| crystal | space group | system | functional | result | expt. |
|---|---|---|---|---|---|
| Sr4Zr3O10 | I4/mmm | uniaxial strain ∥ [110]: -1% | HSE06 | calculated min. direct gap 5.123 eV | - |
| Ba5Se4Te | I4/m | - | revPBE0 | calculated min. direct gap 3.544 eV | - |
| GaInP2 | P3m1 | - | evGW0@PBEsol | calculated min. direct gap 1.497 eV | Ga0.5In0.5P (alloy, F-43m): band gap = 1.98 eV |
| SiC | P3m1 | uniaxial ε_[1-100] = +2%, ε⊥ = 0 | HSE06 | calculated min. direct gap 3.811 eV; median energy of optical transitions 8.751 eV; strain energy per atom 6.600 meV per atom; tension-positive uniaxial stress 10.28 GPa | unstrained SiC (3C, F-43m): smallest direct gap = 6.0 eV (298 K) |
| RuFeP4 | P2/m | +2% biaxial strain in the (001) plane, other dimensions held | LDA | calculated min. direct gap 0.387 eV | - |
| Zn2SnGeN4 | Pmn21 | (010) plane strained biaxially by +0.75% | PBEsol | calculated min. direct gap 0.591 eV | - |
| Rb2CaH4 | I4/mmm | - | PBEsol | calculated min. direct gap 3.112 eV | - |
| Cs2LiInCl6 | Fm-3m | - | MS1 | calculated min. direct gap 3.496 eV | - |
| BaScO6I | P312 | - | r2SCAN | calculated min. direct gap 3.174 eV | - |
| Cu2ZnZrSe4 | I-42m | - | HSE06 | calculated min. direct gap 1.821 eV | - |
| Ga3AlSb4 | Cm | - | LDA | calculated min. direct gap 0.176 eV | - |
| AgBC4N4 | P-43m | - | DD-RSH-CAM | calculated min. direct gap 8.739 eV | - |
| Ag2AsOF5 | Imm2 | - | mBJ | calculated min. direct gap 3.744 eV | - |
| Y2ZnSnO6 | C2/m | - | DD-RSH-CAM | calculated min. direct gap 5.674 eV; median energy of optical transitions 11.61 eV | - |
| W3S2Se4 | P3m1 | - | sX-LDA | calculated min. direct gap 1.073 eV | - |
| AlN | F-43m | at 9 GPa | DD-PBE0 | calculated min. direct gap 6.440 eV | AlN (F-43m): smallest direct gap = 5.93 eV (film, spectroscopic ellipsometry) |
| Sr2SnTe3 | P-3m1 | - | LDA | calculated min. direct gap 1.239 eV | - |
| C5H8BrIN2OSe | P-1 | - | HSE06+D3(BJ) | calculated min. direct gap 3.421 eV; hole eff. mass (directional harmonic avg.) 3.863 mₑ; shear modulus (VRH average) 5.60 GPa; Hill Young's modulus EH 14.63 GPa; isotropic Poisson ratio (VRH) 0.307 | - |
| PbZnSSe | R3m | on the lattice of HgZnSSe | vdW-DF2 | calculated min. direct gap 1.127 eV | - |
| PF3 | Ama2 | (100) plane strained biaxially by +0.75% | LC-ωPBE | calculated min. direct gap 13.42 eV | - |
| GaAlAs2 | P-4m2 | - | GW (G₀W₀@PBE) | calculated min. direct gap 1.794 eV | - |
| gamma-MgH2 | - | uniaxial strain ∥ [010]: +0.8% | HSE06 | calculated min. direct gap 4.948 eV; hole eff. mass (directional harmonic avg.) 1.101 mₑ; strain energy per atom 0.121 meV per atom; tension-positive uniaxial stress 0.614 GPa | - |
| C4H10N4O2 | P21/c | [010]–[001] shear strain: +5.4% | r2SCAN+D3(BJ) | calculated min. direct gap 4.783 eV | - |
| C8H10N2O3 | Cc | at 2 GPa | HSE06+D3(BJ) | calculated min. direct gap 3.464 eV | - |